{"compound": "cubic BaZrO3", "method": "DFT-r2SCAN", "electron effective mass [mₑ]": 0.52}
{"compound": "chalcopyrite AgInSe2", "space_group": "I-42d, no. 122", "method": "DFT-r2SCAN", "electron effective mass [mₑ]": 0.06}
{"compound": "Pb2Sn2SeSTe2", "space_group": "Pm", "system": "1 + 1 superlattice", "method": "GLLB-SC", "remark": "doubtful", "electron effective mass [mₑ]": 0.17}
{"compound": "CsCl-type CsBr", "space_group": "Pm-3m", "method": "DFT (LDA)", "electron effective mass [mₑ]": 0.29}
{"compound": "Pb2HfZrO6 (lead hafnium zirconium oxide)", "space_group": "P4mm, no. 99", "system": "m/n superlattice, m = 1, n = 1", "method": "DFT-PBE", "electron effective mass [mₑ]": 0.32}
{"compound": "Cd2Pb2SSeTe2", "space_group": "Pm, no. 6", "system": "m/n superlattice, m = 1, n = 1", "method": "DFT (LDA)", "remark": "doubtful: the gap is so narrow that the bands may be inverted", "electron effective mass [mₑ]": 0.21}
{"compound": "CuPt-ordered Ga2PAs", "space_group": "R3m", "method": "DFT-PBEsol", "electron effective mass [mₑ]": 0.08}
{"compound": "GaAlAsP", "space_group": "P-4m2, no. 115", "system": "m/n superlattice, m = 4, n = 4", "method": "GLLB-SC", "remark": "doubtful", "electron effective mass [mₑ]": 0.34}
{"compound": "Zr2S3Te", "space_group": "C2, no. 5", "method": "DFT-PBE", "electron effective mass [mₑ]": 0.94}
{"compound": "hexagonal GaInO3", "space_group": "P63/mmc", "method": "DFT-PBEsol", "electron effective mass [mₑ]": 0.19}
{"compound": "K2PtC2 (potassium platinum carbide)", "space_group": "P-3m1, no. 164", "method": "DFT-PBE", "electron effective mass [mₑ]": 0.27}
{"compound": "RbAu3PBr", "space_group": "P3m1", "method": "DFT-PBE", "electron effective mass [mₑ]": 0.14}
{"compound": "WMoSe2S2", "space_group": "P-6m2, no. 187", "system": "m/n superlattice, m = 2, n = 2", "method": "WC", "electron effective mass [mₑ]": 0.63}
{"compound": "cubic SrTiO3", "method": "DFT-PBEsol", "electron effective mass [mₑ]": 0.55, "measured": "electron mass = 1.8 mₑ (roughly, a density-of-states mass, at light doping, below 9 K, from the electronic specific heat, on Nb-doped single crystals)"}
{"compound": "2H-WSe2", "space_group": "P63/mmc", "method": "PBE+D3(BJ)", "electron effective mass [mₑ]": 0.45}
{"compound": "Al3PSb2", "space_group": "Imm2, no. 44", "method": "DFT (LDA)", "electron effective mass [mₑ]": 0.37}
{"compound": "Mg2CdZnSe2S2", "space_group": "Cm, no. 8", "system": "m/n superlattice, m = 4, n = 4", "method": "DFT-r2SCAN", "remark": "doubtful", "electron effective mass [mₑ]": 0.27}
{"compound": "Li2Zn3Te4 (lithium zinc telluride)", "space_group": "P-43m, no. 215", "method": "DFT (LDA)", "electron effective mass [mₑ]": 0.11}
{"compound": "NaBiTeSe", "space_group": "P3m1, no. 156", "system": "m/n superlattice, m = 1, n = 1", "method": "DFT-r2SCAN", "electron effective mass [mₑ]": 0.51}
{"compound": "NaLiTaNbO6", "space_group": "R3, no. 146", "system": "m/n superlattice, m = 1, n = 1", "method": "DFT-PBE", "electron effective mass [mₑ]": 1.40}
{"compound": "Cd2ZnS2Te", "space_group": "Imm2, no. 44", "method": "DFT-PBE", "electron effective mass [mₑ]": 0.09}
{"compound": "Cs2SnCdI6 (cesium tin cadmium iodide)", "space_group": "P4/m, no. 83", "method": "AM05", "electron effective mass [mₑ]": 0.36}
{"compound": "AlBN2", "space_group": "P3m1", "method": "WC", "electron effective mass [mₑ]": 0.49}
{"compound": "MoTeSe", "space_group": "R3m, no. 160", "method": "optB88-vdW", "remark": "doubtful", "electron effective mass [mₑ]": 0.88}
{"compound": "MgCdZn2O4", "space_group": "Pm", "system": "2 + 2 superlattice", "method": "DFT-PBE", "electron effective mass [mₑ]": 0.17}
{"compound": "MgCd2ZnTe4", "space_group": "Cm", "method": "DFT-PBE", "electron effective mass [mₑ]": 0.09}
{"compound": "Rb2NaAuO (rubidium sodium gold oxide)", "space_group": "P4/mmm, no. 123", "method": "DFT-PBEsol", "electron effective mass [mₑ]": 0.33}
{"compound": "Sn2SeS", "space_group": "Pmc21, no. 26", "method": "DFT (LDA)", "electron effective mass [mₑ]": 0.18}
{"compound": "KGeSb", "space_group": "P63mc", "method": "TPSS", "electron effective mass [mₑ]": 0.07}
{"compound": "GaAlP2", "space_group": "P3m1", "method": "DFT-PBEsol", "electron effective mass [mₑ]": 0.28}
{"compound": "SnSi2GeO8", "space_group": "P-4m2, no. 115", "system": "m/n superlattice, m = 2, n = 2", "method": "DFT-PBEsol", "electron effective mass [mₑ]": 0.65}
{"compound": "HfZrO4 (hafnium zirconium oxide)", "space_group": "Pc, no. 7", "method": "DFT-PBE", "electron effective mass [mₑ]": 1.60}